Simulation summary

Crystal; Space group; System; Method; Remark; Formation energy [eV/atom]; experimental value
Cs2SeI6; Fm-3m; -; r2SCAN+D3(BJ)-ATM; -; -1.1; -
Pb2SnCd2Se5; I4mm; -; DFT (r2SCAN); -; -0.6; -
LiMnN; Pmn21; -; DFT-PBEsol; -; -0.6; -
Bi2Te3; Fdd2; -; MS0; doubtful: it includes the strain energy of another functional's geometry; -0.1; Bi2Te3 (R-3m): formation enthalpy = -79.21 kJ/mol, or -0.1642 eV/atom (powder, 298 K, EMF of concentration cells)
HgScAu; P-62m; -; DFT (LDA); doubtful: it includes the strain energy of another functional's geometry; -0.6; -
Ga7N2P2Sb3; R3m; -; DFT (r2SCAN); -; -0.1; -
Nb2MoAl7Co; Cm; -; DFT-PBEsol; -; -0.3; -
SbGa2NAs2; Imm2; -; DFT-PBEsol; -; 0.1; -
KNp2S6; Immm; -; DFT (LDA); doubtful: it includes the strain energy of another functional's geometry; -1.2; -
CoTl2; Fddd; -; DFT-PBEsol; -; 0.3; -
GeAs2Te4; R3m; R3m order with 30% unlike pairs; rev-vdW-DF2; -; 0.0; -
Sr2Mg2ZnHg3Si4; Cm; -; DFT (r2SCAN); -; -0.2; -